DFT results

Ba₃MgO₄ (Pm3̄m) by rigid-ion Morse (force field) (remark: doubtful: the cell and its end members may not have kept one structure) => energy of mixing from MgO and BaO in the Fm-3m structure 333.8 meV/atom
Bi2O3 (R-3c) by SCAN+rVV10 => volume 16 Å³ per atom [experiment: Bi2O3 (P-421c): volume 16.88 Å³/atom (diffraction)]
VWRhAu (Pmmm) by r²SCAN => transverse speed of sound in a polycrystal 2.882 km/s, elastic Debye temperature 390.6 K
TaW (Cmme) by LDA => density of states within about 0.2 eV of the Fermi level 0.685 states/eV per atom, mean Fermi velocity 5.932 10⁵ m/s
SnPtSSe3 (P3m1) by r²SCAN+D3(BJ) => formation energy -0.5 eV per atom
AlSiCN (P3m1) by GW (G0W0 from r²SCAN) => computed smallest direct gap 5.859 eV
WTiSi₂ (P4mm) by PET-OMAD-S (machine-learned potential) => elastic constant C44 91.05 GPa, Poisson's ratio (Hill average) 0.280, longitudinal speed of sound in a polycrystal 6.034 km/s, transverse speed of sound in a polycrystal 3.337 km/s, elastic Debye temperature 457.0 K
CaPtZn₂ (P4/mmm) by rev-vdW-DF2 => density of states within about 0.2 eV of the Fermi level 0.397 states/eV per atom